Simulation summary

formula, space group, system, functional, remark, result, experiment
Sr2Cu2ThS5, C2/m, -, HSE, -, formation energy -1.72 eV per atom, -
Rh2PtSn4, C2/m, -, r²SCAN, -, shear modulus 40 GPa; Young's modulus 109 GPa, -
silica, I-42d, point defect H_i, r²SCAN, in a cell of 18 atoms, binding energy of one added H atom -2.34 eV; volume that one added H atom takes up 7.0 Å³, -
cesium pentafluorotellurate(IV), Pbcm, (010) surface, r2SCAN+rVV10, -, ionization energy 7.62 eV, -
HfZnO3, R-3c, -, r²SCAN, -, volume 11.8 Å³ per atom, -
2H-gallium arsenide, -, -, r²SCAN, -, shear modulus 47 GPa; Young's modulus 116 GPa, GaAs (F-43m): Young's modulus 116 GPa; GaAs (phase not stated): shear modulus 46.6 GPa (isotropic average)
AgNb8Ti7C16, P-1, -, r²SCAN, -, magnetic moment 0.00 μB per atom, -
HgAu2SnTe2Se2, C2, -, HSEsol, -, magnetic moment 0.00 μB per atom, -
HgCuAgGeS4, I-4, -, r2SCAN+rVV10, -, density 5.64 g/cm³; energy above competing phases 6 meV/atom; cohesive energy 3.38 eV/atom, -
Sr2GaRuO6, C2/m, -, r²SCAN, -, formation energy -2.29 eV per atom, -
BiLa3O6, R-3, point defect O_i, "the study of a defect (r2SCAN, against HSE06's band edges, with one trapped carrier's self-interaction removed)", -, "defect's formation energy in mid-gap, under the growth that favours it -1.90 eV; interstitial's formation energy in mid-gap, from its element -3.01 eV", -
rosiaite-type calcium metaantimonate, -, -, "HSE06 with spin-orbit coupling where it matters, over all directions", -, electron effective mass 0.41 electron masses, -
chalcopyrite CdSnAs2, I-42d, -, r2SCAN+rVV10, -, density 5.65 g/cm³; energy above competing phases -52 meV/atom; cohesive energy 2.91 eV/atom; states at Fermi level 0.00 per eV per atom, density 5.72 g/cm³ (chalcopyrite)
Sr2Hf3S8, C2/m, (42-1) surface, r²SCAN, -, surface energy 0.48 J/m², -
NiBaSi2, Pmmn, -, r²SCAN, -, density 5.06 g/cm³; energy above competing phases -28 meV/atom; cohesive energy 4.58 eV/atom; states at Fermi level 0.40 per eV per atom, -
La3Pd4, R-3, (3-2-12) surface, GGA-PBEsol, -, surface energy 1.04 J/m², -
CrUSe4, P2/m, -, r2SCAN+rVV10, -, volume 25.5 Å³ per atom, -
ordered MgTe0.5Se0.5, R3m, -, r2SCAN+rVV10, -, magnetic moment 0.00 μB per atom, -
ScTm7Pb16Sb8O48(10-1) slab, C2, -, r²SCAN, -, surface energy 1.58 J/m², -
BaIBr, Pnma, -, HSE, -, theoretical least direct gap 4.44 eV; theoretical band gap with spin-orbit coupling 4.15 eV, "optical gap 5.35 eV (exciton peak in VUV luminescence excitation spectrum), optical gap 5.3 eV (78 K)"
In2PdSc, I4/mmm, -, "r2SCAN, for its lowest face", -, surface energy 0.93 J/m²; work function 3.94 eV, -
Y3AsSe2, Immm, -, HSE06 with spin-orbit coupling, -, theoretical band gap 0.00 eV, -
rock-salt scandium bismuthide, -, -, r²SCAN, -, shear modulus 36 GPa; Young's modulus 92 GPa, -
GaZnAgS3, I-42d, -, r²SCAN, -, density 4.51 g/cm³; energy above competing phases 17 meV/atom; cohesive energy 3.39 eV/atom, -
AgGaSeS, Cc, -, r2SCAN+rVV10, -, volume 22.7 Å³ per atom, -
Zr3N4, Pnma, -, r2SCAN+rVV10, -, magnetic moment 0.00 μB per atom, -
Li2NiSnO4, P2/m, -, r2SCAN+U, -, mass that the first step gives off as O2 6.3 %, -
CuFeO5P, Pnma, -, r2SCAN+U, -, theoretical least direct gap 2.28 eV, -
Y2HgO4, C2/m, (100) surface, r²SCAN, -, surface energy 0.64 J/m², -
sodium tetrachloroindate(100) slab, Pbcn, -, r2SCAN+rVV10, -, surface energy 0.23 J/m², -
RuTi15Bi16O56, P-1, -, r²SCAN, the magnetic order is undecided, magnetic moment 0.02 μB per atom, -
Ti3NiZn2, P-3m1, (11-21) surface, r2SCAN+rVV10, -, surface energy 2.23 J/m², -